DFT results

Crystal; Space group; Case; experimental value; Functional; Result
FeCo3PtNi3; P-4m2, tetragonal; -; -; PW91; magnetic moment 1.20 μB/atom
vacancy-ordered double perovskite cesium hexabromoplatinate(IV); Fm-3m, cubic; neutral bromine monovacancy, supercell of 36 atoms; undoped Cs2PtBr6 (Fm-3m): optical gap 1.88 eV (powder); r²SCAN; "calculated widest gap near the Fermi level 0.850 eV; calculated gap between filled and empty levels 0.850 eV"